Formula, Space group, Case, measured, Theory, Volume [Å3/atom]
Fe2V4O13 (iron tetrapolyvanadate), "P-1, #2", -, Fe2V4O13 (P21/c): volume = 14.66 Å³/atom (diffraction), r2SCAN+U, 18
Bi2FeGaO6, "C2/m, #12", -, -, r2SCAN+U, 14
LiMnTe2, "P-3m1, #164", -, -, DFT (r2SCAN), 24
Mo2Mn3Al, "P63/mmc, #194", -, -, DFT (r2SCAN), 14
Cu2MgScSe4, "I-42m, #121", -, -, DFT (PBE), 24
LiYF4 (YLF), "Cmcm, #63", -, LiYF4 (I41/a): volume = 11.93 Å³/atom (diffraction), DFT (PBE), 14
Cs2K2AuSb, "P-6m2, #187", -, -, r2SCAN+rVV10, 40
Li2NiTiO4, "P2/m, #10", -, -, r2SCAN+U, 9
Tl2O3 (thallium(III) oxide), "Fdd2, #43", without spin polarization, Tl2O3 (Ia-3): volume = 14.61 Å³/atom (diffraction), DFT (r2SCAN), 14
K2AgP, "Cmcm, #63", -, volume = 28.14 Å³/atom (diffraction), DFT (r2SCAN), 28
TiFePt2, P4/mmm, -, -, DFT (r2SCAN), 14
TlMgCl3, Pnma, -, -, DFT (r2SCAN), 25
H2Br3, "P-1, #2", -, -, r2SCAN+rVV10, 24
V2O(PO4), "P-1, #2", -, -, DFT (r2SCAN), 10
CaMnTc2O6, "R3, #146", -, -, DFT (r2SCAN), 11
Cr2OsO6, "P42/mnm, #136", -, -, r2SCAN+U, 10
AgCr2Se3Br, "Ima2, #46", -, -, DFT (r2SCAN), 23
NiZr3Te6, "P-1, #2", -, -, DFT (r2SCAN), 28
Ba2HgGe, "Fm-3m, #225", -, -, DFT (r2SCAN), 34
Cu2Cl3, "Imm2, #44", -, -, DFT (r2SCAN), 22
MgFe2O4, R3m, -, MgFe2O4 (P4122): volume = 9.98 Å³/atom (diffraction), DFT (r2SCAN), 11
VPS3 (vanadium phosphorus trisulfide), "C2/m, #12", -, -, r2SCAN+rVV10, 19
Na2CuFeO4, "P-1, #2", -, -, r2SCAN+U, 11
NbN (niobium nitride), "Pm-3m, #221", -, NbN (Fm-3m): volume = 10.50 Å³/atom (diffraction), DFT (r2SCAN), 13